At the PBEsol level, TaNbN<sub>2</sub> (P-6m2, no. 187) (ε<sub>biax</sub> = +1.5% in the (0001) plane) shows an average volume per atom of 10.7 Å³ per atom.

According to PBEsol, HfRe<sub>2</sub> (P6<sub>3</sub>/mmc, no. 194) has an average volume per atom of 16.9 Å³ per atom.

According to PET-OMat-S (machine-learned potential), Y2SSe2 (P-6m2) (+1% biaxial strain in the (0001) plane) has an average volume per atom of 30.6 Å³ per atom.

According to MACE-MPA-0 (machine-learned potential), LaTi<sub>2</sub>TaO<sub>8</sub> (I-4m2, no. 119) has an average volume per atom of 13.5 Å³ per atom.

At the r2SCAN+D4 level, InGa<sub>3</sub>Te<sub>4</sub> (P3m1, no. 156) shows an average volume per atom of 31.9 Å³ per atom.

At the PET-MAD-S 1.6 (machine-learned potential) level, BaSrTi<sub>2</sub>O<sub>6</sub> (Amm2, no. 38) shows an average volume per atom of 12.5 Å³ per atom.

According to PET-MAD-S 1.6 (machine-learned potential), Y<sub>3</sub>AlO<sub>6</sub> (R3, no. 146) (uniaxial strain ε = -3.6% along [11-20]) has an average volume per atom of 12.6 Å³ per atom.

According to WC, TiHfCN (P4/mmm, no. 123) (ε<sub>biax</sub> = +1.5% in the (001) plane) has an average volume per atom of 11.1 Å³ per atom.

According to PET-OMat-S (machine-learned potential), FePtNi (P3m1, no. 156) (ε<sub>biax</sub> = -1% in the (0001) plane) has an average volume per atom of 12.9 Å³ per atom.

According to r²SCAN, Zr<sub>3</sub>WMo<sub>2</sub>N<sub>6</sub> (P3m1, no. 156) (P = 20 GPa) has an average volume per atom of 10.5 Å³ per atom.

At the PBE+U level, KZnCrF<sub>6</sub> (Imma, no. 74) shows an average volume per atom of 15.8 Å³ per atom.

At the PBEsol level, In2O3 (Pbcn) (-3.6% uniaxial strain along [001]) shows an average volume per atom of 12.2 Å³ per atom. Measurements on unstrained In2O3 (R-3c) find a volume of 12.61 Å³/atom (diffraction).

At the PBEsol level, La<sub>2</sub>BiAlO<sub>6</sub> (P4/mmm, no. 123) shows an average volume per atom of 13.9 Å³ per atom.

According to PBEsol, GeSi<sub>3</sub>O<sub>8</sub> (C2, no. 5) (ε<sub>biax</sub> = +1% in the (001) plane) has an average volume per atom of 14.8 Å³ per atom.

According to PBE, MnFe (P4/mmm, no. 123) (remark: doubtful) has an average volume per atom of 10.6 Å³ per atom.

At the r²SCAN level, inverse spinel Fe<sub>3</sub>O<sub>4</sub> (remark: not the ground state) shows an average volume per atom of 10.8 Å³ per atom. When it is measured, the volume is 10.57 Å³/atom (293 K, diffraction).